{"compound": "BaIrNiCu", "space_group": "R3m", "system": "-0.8% biaxial strain in the (0001) plane", "method": "DFT-PBEsol", "V/N [A^3/atom]": 20}
{"compound": "Mg4SeTe3", "space_group": "I-42m", "system": "+1.6% biaxial strain in the (001) plane", "method": "DFT (r2SCAN)", "lowest Γ-point phonon frequency excluding acoustic modes (imaginary reported as negative) [cm^-1]": 65.77, "average electronic part of the relative permittivity": 4.831, "long-wavelength refractive index n_∞ averaged over polarisation directions": 2.198, "birefringence n_∥ − n_⊥ relative to the optic axis": -0.009}
{"compound": "Hf4CO3", "space_group": "P4/mmm", "method": "hybrid DFT (HSE06)", "calculated E_gap [eV]": 0.0}
{"compound": "Mg2ZnN2", "space_group": "I4/mmm", "method": "mBJ", "calculated E_gap [eV]": 1.3}
{"compound": "TiFe4Au", "space_group": "F-43m", "method": "DFT-PBEsol", "remark": "doubtful; without LO-TO splitting", "ω_max(Γ) [cm^-1]": 368}
{"compound": "PtCuAl", "space_group": "Imm2", "method": "DFT-PBEsol", "DOS within ~0.2 eV of E_F [states/eV per atom]": 0.287, "⟨v_F⟩ [10⁵ m/s]": 9.241, "G_H [GPa]": 66.04, "E_VRH [GPa]": 177.4, "ħω_p (directional average) [eV]": 7.118, "direction-averaged ρλ [10⁻¹⁶ Ω m²]": 9.371}
{"compound": "La2AgCd3", "space_group": "P-6m2", "system": "at 1.5 GPa", "method": "DFT (r2SCAN)", "volumetric mass density [g cm⁻³]": 7.944, "average nearest-neighbor distance [Å]": 3.019, "average first-shell bond length around the Cd site [Å]": 3.193}
{"compound": "Ti4PtLi", "space_group": "P4/mmm", "system": "-0.8% biaxial strain in the (110) plane", "method": "PET-OMat-S (machine-learned potential)", "energy relative to the unstrained structure [meV/atom]": 0.854, "average in-plane stress (σ_xx + σ_yy)/2 (tensile > 0) [GPa]": -0.954}
{"compound": "WMn2Pt", "space_group": "P4/mmm", "system": "+1.6% uniaxial strain along [110], other dimensions held", "method": "PBEsol+SOC", "DOS within ~0.2 eV of E_F [states/eV per atom]": 0.825, "largest single-site spin moment (m_max) [μ_B]": 1.224, "largest magnitude of the atomic orbital moment μ_L [μ_B]": 0.020}
{"compound": "MgMnCo2", "space_group": "P4/mmm", "system": "-2.25% biaxial strain in the (001) plane, other dimensions held", "method": "DFT-PBEsol", "DOS within ~0.2 eV of E_F [states/eV per atom]": 0.697, "⟨v_F⟩ [10⁵ m/s]": 2.178, "near-E_F spin polarization [%]": 72.88, "largest single-site spin moment (m_max) [μ_B]": 1.897, "energy relative to the unstrained structure [meV/atom]": 14.20, "average in-plane stress (σ_xx + σ_yy)/2 (tensile > 0) [GPa]": -8.977}
{"compound": "L12 ZnPt3", "space_group": "Pm-3m", "system": "on the lattice of CoPt3", "method": "DFT (r2SCAN)", "remark": "without LO-TO splitting", "ω_max(Γ) [cm^-1]": 204}
{"compound": "RbLi2As", "space_group": "Fm-3m", "method": "AM05", "calculated E_gap [eV]": 1.3}
{"compound": "LaSeO3Cl", "space_group": "P21/m", "method": "DFT (r2SCAN)", "average electronic part of the relative permittivity": 2.873, "long-wavelength refractive index n_∞ averaged over polarisation directions": 1.695}
{"compound": "Rb2MgI3Cl", "space_group": "Immm", "method": "DFT (r2SCAN)", "volumetric mass density [g cm⁻³]": 3.727, "average nearest-neighbor distance [Å]": 3.029, "unit cell dimension a [Å]": 4.995, "b-axis lattice constant [Å]": 5.827, "length of lattice vector c [Å]": 18.72, "nearest-neighbor distance averaged over I atoms [Å]": 2.958}
{"compound": "Al5NP3As", "space_group": "R3m", "method": "DFT (r2SCAN)", "volumetric mass density [g cm⁻³]": 2.793, "average nearest-neighbor distance [Å]": 2.234, "unit cell dimension a [Å]": 3.758, "average first-shell bond length around the Al site [Å]": 2.295}
{"compound": "Pd2Si (palladium silicide)", "space_group": "P4/nmm", "method": "HISS", "calculated E_gap [eV]": 0.0, "measured": "Pd2Si (P-62m): band gap 0 eV (a metal, no gap)"}
{"compound": "Ca2TaNO3", "space_group": "Cmcm", "method": "SCAN", "calculated E_gap [eV]": 1.4}
{"compound": "CaF2-type cobalt disilicide", "method": "r2SCAN-L", "V/N [A^3/atom]": 13, "measured": "volume 12.87 Å³/atom (diffraction)"}
{"compound": "RbFeO6Cl", "space_group": "P312", "method": "PBE0", "calculated E_gap [eV]": 3.9}
{"compound": "TiNbCN", "space_group": "R-3m", "method": "DFT (r2SCAN)", "unit cell dimension a [Å]": 3.086, "length of lattice vector c [Å]": 30.40, "volumetric mass density [g cm⁻³]": 6.627, "average nearest-neighbor distance [Å]": 2.166}
{"compound": "TiVO4", "space_group": "Pnc2", "method": "DFT (r2SCAN)", "volumetric mass density [g cm⁻³]": 4.544, "average nearest-neighbor distance [Å]": 1.866, "unit cell dimension a [Å]": 4.833, "b-axis lattice constant [Å]": 4.499, "length of lattice vector c [Å]": 5.474, "avg. distance from Ti to its 7 NNs [Å]": 2.123}
{"compound": "La6As3P", "space_group": "Cm", "system": "+1.5% uniaxial strain along [100], other dimensions held", "method": "DFT (r2SCAN)", "average nearest-neighbor distance [Å]": 2.981, "minimum first-shell coordination distance d_min of P [Å]": 2.929, "largest P–ligand distance in the first coordination shell [Å]": 3.059}
{"compound": "Pd4Se", "space_group": "P-421c", "system": "-2% biaxial strain in the (001) plane", "method": "DFT-PBEsol", "V/N [A^3/atom]": 15}
{"compound": "Y2ZnIn", "space_group": "Fm-3m", "system": "+0.5% biaxial strain in the (110) plane", "method": "hybrid DFT (HSE06)", "remark": "without LO-TO splitting", "ω_max(Γ) [cm^-1]": 153}
{"compound": "In6AlAsSb6", "space_group": "Imm2", "method": "HISS", "calculated E_gap [eV]": 0.7}
{"compound": "CaAg5", "space_group": "P6/mmm", "method": "PET-OMAD-S (machine-learned potential)", "formation energy [eV per atom]": -0.2}
{"compound": "RbGaTe2", "space_group": "I4/mcm", "method": "DFT-PBEsol", "elastic stiffness constant C13 [GPa]": 7.86, "elastic stiffness constant C33 [GPa]": 56.85, "elastic stiffness constant C44 [GPa]": 9.71, "Poisson's ratio (Voigt–Reuss–Hill average)": 0.256, "longitudinal acoustic velocity (polycrystalline average) [km/s]": 2.579, "speed of sound (shear waves, polycrystal) [km/s]": 1.476}
{"compound": "hexagonal-diamond germanium", "space_group": "P6_3/mmc", "system": "-1.2% biaxial strain in the (11-20) plane", "method": "optB88-vdW", "energy relative to the unstrained structure [meV/atom]": 3.037, "average in-plane stress (σ_xx + σ_yy)/2 (tensile > 0) [GPa]": -1.688}
{"compound": "SnGeSi4", "space_group": "Imm2", "method": "DFT (LDA)", "calculated E_g (direct) [eV]": 0.207}
{"compound": "Cs2LiAlCl6", "space_group": "Fm-3m", "system": "+1.5% biaxial strain in the (111) plane", "method": "DFT-PBEsol", "remark": "without LO-TO splitting", "ω_max(Γ) [cm^-1]": 333}
{"compound": "Ag4TiTe4", "space_group": "I-42m", "system": "-3% biaxial strain in the (110) plane", "method": "hybrid DFT (HSE06)", "calculated E_g (direct) [eV]": 1.877, "energy relative to the unstrained structure [meV/atom]": 11.37, "average in-plane stress (σ_xx + σ_yy)/2 (tensile > 0) [GPa]": -2.112}
{"compound": "Cr2AlB", "space_group": "P6_3/mmc", "system": "+1.6% uniaxial strain along [11-20]", "method": "SevenNet-0 (machine-learned potential)", "lowest Γ-point phonon frequency excluding acoustic modes (imaginary reported as negative) [cm^-1]": 71.76}